Calculated properties

With Stillinger-Weber (force field), we obtain for Hg2ZnSTe2 (space group P3m1, trigonal) a bulk modulus B of 51 GPa.
With DFT (PBEsol), we obtain for Sn3Cu (space group C2/m, monoclinic) a ρ_calc of 7.712 g cm⁻³, a mean distance to the closest neighbouring atom of 2.780 Å, a lattice parameter a of 6.749 Å, a cell parameter along the b axis of 3.247 Å, a lattice parameter c of 8.336 Å and a β (conventional cell) of 98.32 deg.
In the lab, AlRh (Pm-3m) shows a density of 8.1 g/cm³ (X-ray). Calculations on AlRh (space group P-6m2, hexagonal) with DFT (PBEsol) yield a ρ_calc of 7.787 g cm⁻³, a mean distance to the closest neighbouring atom of 2.540 Å, a lattice parameter a of 2.889 Å, a lattice parameter c of 3.832 Å and an average nearest-neighbor distance at the 12-coordinate Al site of 2.715 Å.
Calculations on SiGe (space group Pmma, orthorhombic) (biaxially strained by -2% in the (100) plane) with DFT (PBEsol) (remark: doubtful: the gap is so narrow that the bands may be crossed or inverted) yield a calculated minimum direct band gap of 0.093 eV.
With DFT (PBEsol), we obtain for CaB2SnO6 (space group R-3, rhombohedral) (at 3 GPa) (remark: without LO-TO splitting) a highest-frequency Γ mode without LO–TO splitting of 1237 1/cm.
Calculations on Ti4VCN4 (space group R3m) with r2SCAN meta-GGA yield a mean density of states in a window of roughly ±0.2 eV centred on EF of 0.455 states/eV per atom.
With r2SCAN meta-GGA, we obtain for Sn2PbBaO6 (space group Amm2, orthorhombic) (remark: without LO-TO splitting) a highest-frequency Γ mode without LO–TO splitting of 706 1/cm.
In experiments on FeCsS2 (Immm), a = 5.42, b = 7.13, c = 11.92 Å (diffraction, on the paper's own axes) and the density is 3.64 g/cm³ (X-ray density, X-ray diffraction). Calculations on FeCsS2 (space group Immm, orthorhombic) with r2SCAN meta-GGA yield a lattice parameter a of 5.462 Å, a cell parameter along the b axis of 7.198 Å, a lattice parameter c of 12.06 Å, a ρ_calc of 3.543 g cm⁻³, a mean distance to the closest neighbouring atom of 2.550 Å and a minimum first-shell distance around S of 2.227 Å.
With HSEsol, we obtain for NbAlO4 (space group P-4m2, tetragonal) a calculated E_gap of 3.43 eV.
With DFT (PBE), we obtain for In2AsSb (space group P-4m2, tetragonal) a ρ_calc of 5.366 g cm⁻³, a mean distance to the closest neighbouring atom of 2.748 Å, a lattice parameter a of 4.535 Å, a lattice parameter c of 6.415 Å and an average nearest-neighbor distance at the 4-coordinate As site of 2.718 Å.
With DFT (PBEsol), we obtain for Zn2SeTe (space group R3m) a lowest zone-center optical phonon frequency (negative if imaginary) of 45.29 1/cm.
With DFT (PBE), we obtain for Ag3Ni (space group Pm-3m, cubic) (remark: without LO-TO splitting) a highest-frequency Γ mode without LO–TO splitting of 183 1/cm.
When LiCl (Fm-3m) is measured, the highest zone-centre phonon is 201 cm⁻¹ (film, far-infrared transmission). Calculations on LiCl (space group P63mc, hexagonal) (+1.6% strain along [0001], no Poisson relaxation) with DFT (PBE) (remark: without LO-TO splitting) yield a highest-frequency Γ mode without LO–TO splitting of 356 1/cm.
With DFT (PBEsol), we obtain for Mo2Hf4CN5 (space group P-3m1, trigonal) a heat of formation of -1.18 eV/atom.
Calculations on Au3Ag2Cu7 (space group P-4m2) with DFT (PBEsol) yield a cell volume per atom of 13.7 Å³ per atom.
With Stillinger-Weber (force field), we obtain for ZnHgS2 (space group P3m1, trigonal) (+2% [11-20] uniaxial strain) a cell volume per atom of 22.5 Å³ per atom.
Calculations on Cr3Co2Sr5O14 (space group P1, triclinic) with PBE+U yield a cell volume per atom of 13.4 Å³ per atom.
Calculations on ε1-Cu3Ge (under +1.2% shear between [001] and [100]) with DFT (PBE) yield a mean density of states in a window of roughly ±0.2 eV centred on EF of 0.281 states/eV per atom, an E(ε) − E(0) of 0.249 meV/atom and a τ_shear of 0.547 GPa.
Calculations on Ti2GeSiO8 (space group C2/m, monoclinic) with rigid-ion Morse (force field) (remark: without LO-TO splitting) yield a highest-frequency Γ mode without LO–TO splitting of 942 1/cm.
With DFT (PBEsol), we obtain for ZnIn2F4 (space group I4/mmm, tetragonal) a reciprocal of the direction-averaged inverse hole effective mass of 1.274 m_e.
Measurements on Hf2SSe3 (alloy, P-3m1) find a band gap of 1.35 eV (300 K, optical absorption edge). Calculations on Hf2SSe3 (space group C2) with HSE06@PBE yield a calculated minimum direct band gap of 2.894 eV.
With r2SCAN meta-GGA, we obtain for RbMnSb (space group P4/nmm) a bulk modulus B of 24 GPa.
Calculations on GaAl2Sb3 (space group I-4m2) with DFT (PBEsol) (remark: without LO-TO splitting) yield a highest-frequency Γ mode without LO–TO splitting of 334 1/cm.
Measurements on RuLaBa2O6 (P-1) at ambient pressure find an ordered moment of 1.96 μB (powder, for Ru, neutron diffraction). With DFT (PBEsol), we obtain for RuLaBa2O6 (space group R-3, rhombohedral) (at 1.5 GPa) (remark: doubtful: differences from other cells or methods may come from unequal k-meshes, smearings or other settings) a maximum site-projected spin moment of 1.514 μ_B.
Calculations on Mg5ZnP2BiAs (space group Amm2) with PET-MAD-S 1.6 (machine-learned potential) yield a heat of formation of -0.43 eV/atom.
With r2SCAN+D3(BJ), we obtain for fluorite-type SrF2 (remark: doubtful) a lowest zone-center optical phonon frequency (negative if imaginary) of 233.9 1/cm.
With GLLB-SC, we obtain for Ge2SbScTe5 (space group P3m1) (+1% uniaxial strain along [1-100]) a reciprocal of the direction-averaged inverse hole effective mass of 0.129 m_e.
With r2SCAN meta-GGA, we obtain for cubic perovskite CdRbF3 a calculated minimum direct band gap of 5.585 eV.
Calculations on Al3Ga4SbAs6 (space group R3m, rhombohedral) (at 1.5 GPa) with DFT (PBEsol) (remark: doubtful: the gap is so narrow that the bands may be crossed or inverted) yield a calculated minimum direct band gap of 0.092 eV.
With BLYP, we obtain for HfZrO4 (space group P-4m2) a heat of formation of -3.63 eV/atom.
With DFT (PBE), we obtain for InGaN2 (space group P-4m2) (-3% biaxial strain in the (001) plane) (remark: without LO-TO splitting) a highest-frequency Γ mode without LO–TO splitting of 626 1/cm.
In the lab, TiMgO3 (R-3) shows a band gap of 3.7 eV (geikielite). With HSE06+D3(BJ), we obtain for ilmenite TiMgO3 a calculated minimum direct band gap of 5.361 eV.